{"compound": "TiCo3Ga4", "space_group": "P4/mmm", "method": "DFT (r2SCAN)", "remark": "without LO-TO splitting", "highest Γ-point phonon frequency [cm⁻¹]": 262}
{"compound": "HfFeCoGa", "space_group": "F-43m, No. 216", "method": "DFT (PBEsol)", "remark": "without LO-TO splitting", "highest Γ-point phonon frequency [cm⁻¹]": 250}
{"compound": "HgSnSTe", "space_group": "C2/m, No. 12", "method": "SevenNet-l3i5 (machine-learned potential)", "remark": "without LO-TO splitting", "highest Γ-point phonon frequency [cm⁻¹]": 150}
{"compound": "Ba3SrNb2O9", "space_group": "P-3m1, No. 164", "system": "-3% biaxial strain parallel to (10-10)", "method": "SevenNet-0 (machine-learned potential)", "remark": "without LO-TO splitting", "highest Γ-point phonon frequency [cm⁻¹]": 810}
{"compound": "InGa3Te2Se2", "space_group": "R3m, No. 160", "system": "-1% biaxial strain parallel to (0001)", "method": "PET-OMat-S+D3(BJ) (machine-learned potential)", "remark": "without LO-TO splitting", "highest Γ-point phonon frequency [cm⁻¹]": 283}
{"compound": "Ba2CoAuN", "space_group": "P4/mmm", "system": "at 3 GPa", "method": "DFT (PBEsol)", "remark": "without LO-TO splitting", "highest Γ-point phonon frequency [cm⁻¹]": 848}
{"compound": "ZrPt2S2Se4", "space_group": "P3m1, No. 156", "system": "+1.5% [11-20]/[1-100] shear strain", "method": "rVV10", "remark": "without LO-TO splitting", "highest Γ-point phonon frequency [cm⁻¹]": 299}
{"compound": "NaCl-type GaTe", "system": "-1% axial strain in the [111] direction", "method": "hybrid DFT (HSE06)", "remark": "without LO-TO splitting", "highest Γ-point phonon frequency [cm⁻¹]": 79, "experiment": "unstrained GaTe (C2/m): highest zone-centre phonon 284 cm⁻¹ (Raman scattering)"}
{"compound": "Pd2InHf", "space_group": "P4/mmm", "method": "hybrid DFT (HSE06)", "remark": "without LO-TO splitting", "highest Γ-point phonon frequency [cm⁻¹]": 162}
{"compound": "Hf2MoPd", "space_group": "Fm-3m, No. 225", "method": "DFT (PBEsol)", "remark": "without LO-TO splitting", "highest Γ-point phonon frequency [cm⁻¹]": 193}
{"compound": "NiRhAl2", "space_group": "I-4m2, No. 119", "method": "MACE-MPA-0 (machine-learned potential)", "remark": "without LO-TO splitting", "highest Γ-point phonon frequency [cm⁻¹]": 326}
{"compound": "Mn3Rh", "space_group": "Pm-3m", "system": "+2.25% biaxial strain in the (001) plane", "method": "MACE-MPA-0 (machine-learned potential)", "remark": "without LO-TO splitting", "highest Γ-point phonon frequency [cm⁻¹]": 181}
{"compound": "AgInSnTe4", "space_group": "I-4", "method": "DFT (r2SCAN)", "remark": "without LO-TO splitting", "highest Γ-point phonon frequency [cm⁻¹]": 186}
{"compound": "AcLuS3", "space_group": "Cmcm, No. 63", "system": "at the lattice parameters of AcLuSe3", "method": "DFT (PBEsol)", "remark": "without LO-TO splitting", "highest Γ-point phonon frequency [cm⁻¹]": 285}
{"compound": "NiSi2P3", "space_group": "Imm2", "method": "hybrid DFT (HSE06)", "remark": "without LO-TO splitting", "highest Γ-point phonon frequency [cm⁻¹]": 536}
{"compound": "MnAu2Ga", "space_group": "Fm-3m, No. 225", "system": "at the lattice parameters of MnCu2Ga", "method": "PET-OMat-S (machine-learned potential)", "remark": "without LO-TO splitting", "highest Γ-point phonon frequency [cm⁻¹]": 281}
{"compound": "LiAg2Al3O6", "space_group": "C2/m", "system": "on the lattice of LiAg2Ga3O6", "method": "DFT (r2SCAN)", "remark": "without LO-TO splitting", "highest Γ-point phonon frequency [cm⁻¹]": 669}
{"compound": "ordered Sn0.5Ge0.5Se2", "space_group": "C2, No. 5", "system": "-3% axial strain in the [100] direction", "method": "hybrid DFT (HSE06)", "remark": "without LO-TO splitting", "highest Γ-point phonon frequency [cm⁻¹]": 290}
{"compound": "Mg2Y", "space_group": "I4/mmm, No. 139", "method": "DFT (r2SCAN)", "remark": "without LO-TO splitting", "highest Γ-point phonon frequency [cm⁻¹]": 236}
{"compound": "KLu2NbO6", "space_group": "R3, No. 146", "method": "DFT (r2SCAN)", "remark": "without LO-TO splitting", "highest Γ-point phonon frequency [cm⁻¹]": 701}
{"compound": "CS2", "space_group": "Pa-3, No. 205", "method": "rVV10", "remark": "without LO-TO splitting", "highest Γ-point phonon frequency [cm⁻¹]": 1497, "experiment": "CS2 (Cmce): highest zone-centre phonon 1530 cm⁻¹ (ATR infrared)"}
{"compound": "MnPt5", "space_group": "Cmmm, No. 65", "method": "DFT (PBEsol)", "remark": "without LO-TO splitting", "highest Γ-point phonon frequency [cm⁻¹]": 219}
{"compound": "LiTaF6", "space_group": "C2/m", "method": "PET-MAD-S 1.6 (machine-learned potential)", "remark": "without LO-TO splitting", "highest Γ-point phonon frequency [cm⁻¹]": 695}
{"compound": "NbIrCo4", "space_group": "F-43m, No. 216", "method": "DFT (PBEsol)", "remark": "without LO-TO splitting", "highest Γ-point phonon frequency [cm⁻¹]": 391}